Computed values

compound; symmetry; system; measured; method; remark; result
UNi2In; Fm-3m, #225; -; band gap 0 eV (MnCu2Al type, a metal, no gap); MS0; -; calculated bandgap 0.00 eV
CdZn4Se3Te2; Cm, #8; -; -; DFT-LDA; doubtful; directionally averaged hole effective mass (harmonic mean) 0.161 m_e
orthorhombic SiS2; Ibam, #72; -; -; DFT-LDA; -; calculated Eg (direct) 3.112 eV
Al2Zr2TeSe; P4mm; +1% biaxial strain in the (110) plane; -; r²SCAN; -; cell volume per atom 22.1 Å^3/atom
Na3NiO2; P42/mnm; spins alternating (001) planes; -; HSE; doubtful; calculated Eg (direct) 3.251 eV
CuFeS2; I-4, #82; +3% uniaxial deformation along [001]; unstrained CuFeS2 (chalcopyrite, tetragonal, I-42d): ordered moment 3.23 μB (for Fe, 300 K, powder neutron diffraction); r²SCAN; -; maximum site-projected spin moment 3.265 Bohr magnetons
Si8Ge3C3Sn2; Pm; -; -; WC; -; calculated bandgap 0.00 eV
CaZrN2; R-3m, #166; -; -; r²SCAN; without LO-TO splitting; highest phonon wavenumber at q = 0 (without LO–TO splitting) 615 cm-1